| Crystal | Symmetry | System | Functional | Remark | Result | observed |
|---|---|---|---|---|---|---|
| TiSi2 (titanium disilicide) | Fm-3m, #225 | - | vdW-DF-cx | - | volume 18 Å³/atom | TiSi2 (Fddd): volume = 14.14 Å³/atom (diffraction) |
| ordered GeS0.25Se0.25Te0.5 | Pm, #6 | - | rev-vdW-DF2 | - | shortest distance from Ge to its first shell of neighbours 2.419 Å; longest distance from Ge to its first shell of neighbours 2.783 Å | - |
| ordered AlP0.75As0.25 | I-42m, #121 | (001) biaxial strain, ε = +1% | MACE-MPA-0 (machine-learned potential) | - | volume 21 Å³/atom | - |
| CdO4SnZn | Imma, #74 | +1.6% biaxial (010) strain at constant perpendicular cell length | PBEsol | - | mean distance to the nearest neighbour 2.081 Å; shortest distance from O to its first shell of neighbours 1.989 Å; longest distance from O to its first shell of neighbours 2.359 Å | - |
| CsCl-type AuY | - | - | rSCAN | - | volume 23 Å³/atom | volume = 22.54 Å³/atom (diffraction) |
| ordered PtGe0.375Si0.625 | Pm, #6 | (001) biaxial strain, ε = +1% | SevenNet-l3i5 (machine-learned potential) | - | energy relative to the unstrained cell 1.148 meV/atom; mean in-plane stress, positive in tension 1.148 GPa | - |
| alpha-zirconium monosilicide | Pnma, #62 | (001) biaxial strain, ε = +1.5% | PET-OMat-S (machine-learned potential) | - | volume 18 Å³/atom | unstrained ZrSi (Pnma): volume = 17.41 Å³/atom (diffraction) |
| LuO3Y | P3m1, #156 | - | SevenNet-0 (machine-learned potential) | without LO-TO splitting | top optical phonon 510 cm-1 | - |
| ordered In0.5Ga0.5P0.5As0.5 | Cm, #8 | - | PBE | - | lattice constant a 13.73 Å; lattice constant b 4.127 Å; lattice constant c 7.169 Å; density 4.822 g/cm³; mean distance to the nearest neighbour 2.470 Å; β of the conventional cell 99.89 ° | - |
| ordered In0.75Al0.25N | Pm, #6 | (001) biaxial strain, ε = +1.5% | PBEsol | - | volume 14 Å³/atom | - |
| AlB3N4 | P-43m | - | TPSS | - | volume 7 Å³/atom | - |
| NbS4Sn | P2/m, #10 | - | optB88-vdW | - | density of states within about 0.2 eV of the Fermi level 0.441 states/eV per atom | - |
| HfNbO6Sr2 | P4/mmm, #123 | - | SevenNet-0 (machine-learned potential) | - | bulk modulus 161 GPa | - |
| MoSeTe | P-6m2, #187 | (0001) biaxial strain, ε = +1.5% | PBE+D3(BJ) | - | hole mass (harmonic mean over directions) 0.943 m_e; energy relative to the unstrained cell 5.263 meV/atom; mean in-plane stress, positive in tension 2.688 GPa | - |
| h-BN | P63/mmc | - | HSE06 | - | calculated smallest direct gap 4.838 eV | BN (hexagonal (layered), P63/mmc): smallest direct gap = 6.42 eV (film, 300 K, photocurrent excitation spectroscopy) |
| CN3Nb4 | P-3m1, #164 | - | PET-MAD-S 1.6 (machine-learned potential) | - | energy of formation -1.2 eV/atom | - |
| Ag2AlO4Sc | P-3m1, #164 | - | PBE | - | shear modulus (Hill average) 45.45 GPa; Young's modulus (Hill average) 122.5 GPa; elastic constant C11 213.2 GPa; elastic constant C12 75.42 GPa; elastic constant C13 71.55 GPa | - |
| PbSb2Te4 | I-4m2 | - | PBEsol | - | lowest optical phonon at the zone centre (negative if imaginary) -67.27 cm⁻¹ | - |
| Ag3Co3Sn2 | Pmm2, #25 | (100) biaxial strain, ε = -2% | PBE | - | lattice constant a 4.564 Å; lattice constant b 5.644 Å; lattice constant c 5.004 Å; density 9.505 g/cm³; mean distance to the nearest neighbour 2.655 Å; shortest distance from Sn to its first shell of neighbours 2.659 Å | - |
| InGaAsSb | Pmm2 | +2.4% biaxial strain in the (001) plane | WC | - | energy relative to the unstrained cell 7.016 meV/atom; mean in-plane stress, positive in tension 1.692 GPa | - |
| Ba2O6SnZr | P4/mmm, #123 | - | PBEsol | doubtful | hole mass (harmonic mean over directions) 1.324 m_e | - |
| ZrSiO4 (zirconium silicate) | Pmc21, #26 | - | PBEsol | - | volume 17 Å³/atom | ZrSiO4 (I41/amd): volume = 10.99 Å³/atom (diffraction) |
| ordered Sn0.5Si0.5C | P-4m2, #115 | - | PBE | - | calculated band gap 1.2 eV | - |
| AsClCuGa | I212121, #24 | (100) biaxial strain, ε = -1.6% | HSE06 | - | calculated band gap 1.3 eV | - |